At the hybrid DFT (HSE06) level, the actinium selenide Ac$_2$Se$_3$ (I$\bar{4}$2d) shows a calculated energy gap of 2.69 eV.

According to r2SCAN+rVV10, the (210) β-lead dioxide surface has a γ$_{surf}$ of 1.22 J/m².

At the r2SCAN+D4 level, ZrTe2 (Fd-3m) shows a net magnetic moment μ of 0.00 μB/atom.

According to DFT (r2SCAN), the calcium beryllium nitride CaBe$_2$N$_2$ (I4/mcm) has an E$_f$ of -1.27 eV atom⁻¹.

According to DFT (r2SCAN), Pr$_7$Ni$_{29}$Ru$_6$ intermetallic (P$\bar{6}$) (remark: 4f moments left out) has a net magnetic moment μ of 0.40 μB/atom.

At the DFT (r2SCAN) level, defect chalcopyrite mercury thiogallate (I$\bar{4}$) shows an atomic volume of 22.9 Å³/atom. Experimentally, it has a volume of 22.21 Å³/atom (diffraction).

According to rev-vdW-DF2, indium monoxide (InO) (I4/mmm) has a calculated E$_g$ (direct) of 0.46 eV.

At the DFT (r2SCAN) level, AcRuSi (P4/nmm) (remark: the magnetic order is undecided) shows a net magnetic moment μ of 0.03 μB/atom.

At the HSE06+D3 level, Sn3WTe3Se2 (Pc) shows a net magnetic moment μ of 0.00 μB/atom.

At the hybrid DFT (HSE06) level, RbPb$_4$(AsO$_4$)$_3$ (P6$_3$) shows a calculated E$_g$ (direct) of 4.79 eV and a calculated band gap with SOC of 4.52 eV.

At the r2SCAN+rVV10 level, the barium magnesium selenide Ba$_2$MgSe$_3$ (Pnma) shows a density of 4.84 g/cm³, an E$_{hull}$ (compound itself excluded from the hull) of -9 meV/atom and a cohesive energy of the solid of 4.48 eV atom⁻¹.

According to DFT (r2SCAN), RaHo$_2$Th(OH)$_{12}$ (P$\bar{6}$) has a density of 6.05 g/cm³ and an E$_{hull}$ (compound itself excluded from the hull) of 53 meV/atom.

At the DFT (r2SCAN) level, the (10$\bar{1}$0) KGd$_2$H$_2$Se$_2$ surface (P6$_3$/mmc) shows a work function of 2.67 eV.

According to DFT (r2SCAN), the calcium hafnium boride CaHf$_2$B$_6$ (P6/mmm) has a γ (most stable face and termination) of 1.40 J/m² and an electron work function for the energetically most favorable surface orientation and termination of 4.06 eV.

At the r2SCAN+rVV10 level, Ac$_4$Ga$_2$PN$_5$ (C2/c) shows a bulk modulus K of 102 GPa.

At the hybrid DFT (HSE06) level, InSnS$_2$Cl (Pnma) shows a calculated energy gap of 2.05 eV.

According to hybrid DFT (HSE06), lanthanum orthotellurate (La$_2$TeO$_6$) (P2$_1$) has a calculated E$_g$ (direct) of 5.03 eV and a calculated band gap with SOC of 5.04 eV. As measured, La2TeO6 (P212121) has an optical gap of 4.3 eV (roughly, at an unstated temperature, from a diffuse-reflectance Tauc plot, on a powder).

At the DFT (r2SCAN) level, Sr5O4Te (Cmmm) shows an atomic volume of 22.4 Å³/atom.

According to DFT (r2SCAN), ZrPt$_5$Al intermetallic (C2/m) has a bulk modulus K of 224 GPa.

According to a learned potential, on a structure that the potential relaxed and DFT didn't, the yttrium gold oxide Y$_3$AuO$_6$ (Cmmm) has a V$_{MLIP}$ (MLIP-relaxed geometry, not DFT-relaxed) of 14.16 Å³/atom, a MLFF formation energy E$_{form}$ of the MLFF-optimised structure without DFT re-optimisation of -3.063 eV atom⁻¹ and a MLIP energy above competing phases (MLIP-relaxed structure, no DFT relaxation) of 22 meV/atom.

At the DFT (r2SCAN) level, the barium tantalum oxide Ba$_5$Ta$_6$O$_{18}$ (P4/mmm) shows an atomic volume of 13.8 Å³/atom.

At the DFT (r2SCAN) level, the (211) surface of Bi2W2O9 (Pbcn) shows a γ$_{surf}$ of 0.72 J/m².

According to RPBE, a (112)-oriented surface of barium lanthanum rhenium oxide Ba$_2$LaReO$_6$ (C2/m) (remark: on (112), nearest to O) has an E$_a$(H$_2$(g) dissociative adsorption, RPBE) of 0.22 eV and a RPBE transition-state energy for H$_2$ dissociation of 0.22 eV.

At the HSE06 with spin-orbit coupling where it matters, over all directions level, TaIO$_5$ (Pm) shows an effective mass of electrons of 0.81 m0.